[mBEEF] U2RuGa8 (P4/mmm), +0.8% uniaxial strain along [001] (remark: not the ground state): computed energy gap = 0.0 eV
[PBEsol+DMFT] LiMgCoPb (F-43m): computed energy gap = 0.0 eV
[DFT-HSE06] trigonal BaMn2F6 (P-31m), up-up-down spin configuration: computed energy gap = 4.7 eV
[DFT-HSE06] trigonal HgMg2S2Te (P3m1), ε_[0001] = +0.5%, uniaxial: computed energy gap = 0.4 eV
[DFT-HSE06] B20 cobalt monogermanide (P2_13), (001) biaxial strain, ε = -3.6%: computed energy gap = 0.0 eV [measured: unstrained CoGe (P213): band gap = 0 eV (metallic, no gap)]
[AM05] monoclinic molybdenum(III) sulfide (P2_1/m): computed energy gap = 0.0 eV
[sX-LDA] rock-salt zinc monoxide, ε_[001] = -0.75%, uniaxial: computed energy gap = 3.0 eV [measured: ZnO (phase not stated): band gap = 3.4 eV (intrinsic, undoped)]
[HSEsol] CdHg4Se3STe (C2221), -2% biaxial strain in the (010) plane: computed energy gap = 0.0 eV
[r2SCAN-L] HfV2SiC4 (P3m1): computed energy gap = 0.0 eV
[DFT-HSE06] tetragonal Ag2ZnGeSe4 (I-42m): computed energy gap = 0.8 eV
[DD-r2SCANH] triclinic ordered AgAlS0.5Te1.5 (P1): computed energy gap = 2.4 eV
[GAM] tetragonal Rh8Cu (I4/mmm), +4.5% shear deformation between [001] and [100]: computed energy gap = 0.0 eV
[DFT-HSE06] triclinic Sc4CSeS2 (P-1), (001) biaxial strain, ε = +2.4%: computed energy gap = 0.0 eV
[DFT-r2SCAN] trigonal neptunium trihydride (P-3m1), (0001) biaxial strain, ε = +1.2%: computed energy gap = 0.0 eV
[DFT-r2SCAN] monoclinic Nb2NiPt (P2/m), +1.5% equibiaxial strain in (001), other strain components zero: computed energy gap = 0.0 eV
[DFT-r2SCAN] TiCo2CuAl2 (Amm2): computed energy gap = 0.0 eV
[GFN1-xTB (tight binding)] TaW2MoSe8 (Imm2): computed energy gap = 0.0 eV
[DFT-HSE06] orthorhombic SrCaMgPAs (Cmc2_1): computed energy gap = 1.9 eV
[HSEsol] Pb2Sn2HgS5 (Cm), +0.5% biaxial strain in the (001) plane: computed energy gap = 0.9 eV
[DFT-HSE06] rhombohedral CrTi5MoN7 (R3m): computed energy gap = 0.0 eV
[r2SCAN0] triclinic C5H13N3O3 (P-1), (001) biaxial strain, ε = +2%: computed energy gap = 6.8 eV
[DFT-HSE06] wolframite-type manganese(II) molybdate, (001) biaxial strain, ε = -1.5%: computed energy gap = 1.5 eV
[WC] NbMoAl6 (P4/mmm), -4.5% uniaxial strain along [001], other dimensions held: computed energy gap = 0.0 eV
[DFT-PBEsol] monoclinic Bi7O5F11 (C2): computed energy gap = 3.9 eV [measured: band gap = 4.05 eV (UV-vis diffuse reflectance)]
[DFT (LDA)] V2CrIr2CuGa2 (P-4m2): computed energy gap = 0.0 eV
[r2SCAN+rVV10] trigonal HfSn4Se10 (P-3m1): computed energy gap = 0.8 eV
[TASK] monoclinic PbS3 (P2_1/m), at 1.5 GPa: computed energy gap = 0.4 eV
[rSCAN] tetragonal BaLa2PdO5 (P4/mbm): computed energy gap = 2.8 eV
[GW (G0W0 from HSE06)] trigonal MoCl6 (P-31m): computed energy gap = 2.5 eV
[WC] trigonal YLuN2 (P-3m1), (0001) biaxial strain, ε = +2.4%: computed energy gap = 0.0 eV
[WC] tetragonal manganese aluminum (P4/mmm): computed energy gap = 0.0 eV
[DFT-r2SCAN] trigonal TaMoFe4 (P-3m1), (0001) biaxial strain, ε = +1.2%: computed energy gap = 0.0 eV